Within PBE+D3(BJ), a sheet of 1T-HfSe2 (1L) is found to have an ionization potential of 5.48 eV. Within LDA, a sheet of Sb2SeTe2 (space group Cm) (2-layer) (remark: doubtful) is found to have an ionization potential of 5.29 eV. Within PBEsol, a (010) slab of BC5Li (space group Amm2) (thickness t = 11.5 Å) is found to have an ionization potential of 5.25 eV. The (11-20) surface of CdZn2S2Se (space group P3m1) (5.9 Å film) was studied in vdW-DF, where its ionization potential equals 6.00 eV. Within r2SCAN, a (110) slab of AlGaP2 (space group Pmc21) (thickness t = 10.0 Å) is found to have an ionization potential of 5.69 eV. The (001) surface of PtSnS (space group P213) (6.1 Å film) was studied in HSE06, where its ionization potential equals 5.84 eV. A (11-20) slab of Sc2Si3Y2 (space group P-6m2) (thickness t = 4.7 Å) was studied in r2SCAN, where its ionization potential equals 3.50 eV. In the lab, S2Sn (P-3m1) shows an ionisation energy of 6.44 eV (single crystal, 300 K, slight surface contamination, possible band bending, XPS). Within PBE+D3(BJ), a sheet of 1T-S2Sn (3-layer) is found to have an ionization potential of 6.68 eV. A (100) slab of BiNbTe4 (space group Pmn21) (thickness t = 7.6 Å) was studied in PBEsol, where its ionization potential equals 4.84 eV. A (100) slab of Ag2AlAs2GaI2 (space group C2) (thickness t = 15.3 Å) was studied in r2SCAN, where its ionization potential equals 5.02 eV. Within revTPSS, a (100) slab of tetragonal FOY (thickness t = 9.5 Å) is found to have an ionization potential of 4.81 eV. A sheet of Bi3Ge2SbTe8 (space group Pm) (2-layer) was studied in rev-vdW-DF2 (remark: doubtful), where its ionization potential equals 4.98 eV. When GaTe (C2/m) is measured, the ionisation energy is 4.95 eV. A sheet of h-GaTe (2-layer) was studied in PBE+D3(BJ), where its ionization potential equals 4.89 eV. Within PBEsol, a (11-20) slab of Hg2STe (space group R3m) (thickness t = 8.8 Å) is found to have an ionization potential of 5.16 eV. A sheet of ClHfN was studied in LDA, where its ionization potential equals 6.96 eV. Measurements on the (110) surface of ZnTe (F-43m) find an ionisation energy of 5.75 eV ((110) face). Within LDA, the (110) surface of ZnTe (space group F-43m) (12.7 Å film) is found to have an ionization potential of 5.26 eV. Within WC, a (010) slab of O3ScY (space group P21/m) (thickness t = 5.6 Å) is found to have an ionization potential of 4.22 eV. A (010) slab of NbO5V (space group Cm) (thickness t = 3.7 Å) was studied in HSE06, where its ionization potential equals 7.91 eV. Within optB88-vdW, a (110) slab of GaO4Ta (space group I41/amd) (thickness t = 4.5 Å) is found to have an ionization potential of 8.16 eV. A (11-20) slab of BrO3Rb (space group R3m) (thickness t = 6.1 Å) was studied in PBE0@PBE, where its ionization potential equals 8.08 eV. A (010) slab of AsIn3P2 (space group Imm2) (thickness t = 12.6 Å) was studied in PBEsol, where its ionization potential equals 5.05 eV. A sheet of SnGeS2 was studied in rSCAN (remark: doubtful: it relaxed to a cell whose proportions differ from the given one's by over 8%), where its ionization potential equals 5.13 eV. Within PBEsol, the (11-20) surface of InAl2BP4 (space group P3m1) (5.6 Å film) is found to have an ionization potential of 5.03 eV. A (0001) film of Ge3N4 (~8 Å thick) was studied in HSE06@PBE, where its ionization potential equals 6.78 eV.